First-principles data

crystal & symmetry & system & method & volume [Å³ per atom] & measured \\
\hline
monoclinic ordered Ta₀.₂₅Nb₀.₇₅As₀.₅P₀.₅ & #8 & - & r2SCAN meta-GGA & 16.7 & - \\
rhombohedral KBiSn₂O₆ & #146 & - & LAK & 13.7 & - \\
trigonal BaCuTeO₆ & #149 & - & r2SCAN meta-GGA & 14.7 & - \\
monoclinic GaAlBP₃ & #8 & - & GGA-PBEsol & 17.0 & - \\
chalcopyrite AgAlS₂ & - & at 1 GPa & OFR2 & 20.5 & AgAlS2 (I-42d) at ambient pressure: volume 20.80 Å³/atom (diffraction) \\
NbIr & P2/m & - & SCAN & 15.5 & NbIr (P4/mmm): volume 15.67 Å³/atom (diffraction) \\
tetragonal CoLa₂C₂ & #139 & - & MACE-MPA-0 (machine-learned potential) & 18.6 & - \\
orthorhombic TaNb₂SiGe & #26 & - & GGA-PBEsol & 15.9 & - \\
monoclinic La₇YO₁₂ & #6 & -1.6% biaxial strain in the (001) plane & GGA-PBEsol & 14.9 & - \\
Cu7Si2 & P-3m1 & at 3 GPa & GGA-PBEsol & 11.5 & - \\
tetragonal Na₂SnBrI₃ & #107 & - & HSE06 hybrid DFT & 43.8 & - \\
tetragonal Ta₄Ru₂NiAl₉ & #99 & - & HSE06 hybrid DFT & 15.1 & - \\